Computed values

Cs2KSbF6 [Fm-3m] | r2SCAN | calculated smallest direct gap 4.666 eV
tetragonal MgAl$_2$Se$_4$ [I$\bar{4}$] | evGW0@r2SCAN | calculated smallest direct gap 4.448 eV
rhombohedral boron nitride | HSE06 | calculated smallest direct gap 6.120 eV; vs observed: BN (hexagonal (layered), P63/mmc): smallest direct gap = 6.42 eV (film, 300 K, photocurrent excitation spectroscopy)
monoclinic Mg$_4$CdZnSe$_6$ [P2/m] | HSE06 | calculated smallest direct gap 1.792 eV
rhombohedral Cs$_2$SnHgCl$_6$ [R$\bar{3}$], with the lattice vectors of Cs$_2$SnHgBr$_6$ | HSEsol | calculated smallest direct gap 2.312 eV
MgPb4Se5 [C2/m] | HSE06 | calculated smallest direct gap 1.315 eV
CaMgSe2 [R3m] | HSE06 | calculated smallest direct gap 3.369 eV
rhombohedral Sr$_3$Bi$_2$S$_4$Te$_2$ [R$\bar{3}$m] | HISS | calculated smallest direct gap 1.746 eV
rhombohedral Pb$_2$Cd$_2$S$_3$Se [R$\bar{3}$m], shear strain of +3.6% between the [1$\bar{1}$00] and [0001] directions | HSE06 | calculated smallest direct gap 1.409 eV | energy relative to the unstrained structure 3.148 meV per atom | tangential stress 1.169 GPa
monoclinic Mg$_2$ZnC$_3$N$_6$ [C2/m], under an applied pressure of 4 GPa | PBEsol | calculated smallest direct gap 3.142 eV
Cu2ThBr6 [#162] | LDA | calculated smallest direct gap 2.016 eV
orthorhombic Y$_4$Se$_3$SCl$_4$ [Fmm2] | LDA | calculated smallest direct gap 2.177 eV
tetragonal potassium hexabromotellurate(IV) (K$_2$TeBr$_6$) [I4/m] | B3PW91 | calculated smallest direct gap 3.568 eV
tetragonal Mg$_2$CdZnTe$_4$ [P$\bar{4}$m2], (110) plane strained biaxially by +1% | WC | calculated smallest direct gap 1.467 eV
chalcopyrite-type zinc tin antimonide | r2SCAN | calculated smallest direct gap 0.176 eV; vs observed: band gap = 0.4 eV (chalcopyrite, 298 K)
orthorhombic InGa$_3$NP$_2$As [Pmm2] | evGW0@r2SCAN | calculated smallest direct gap 0.699 eV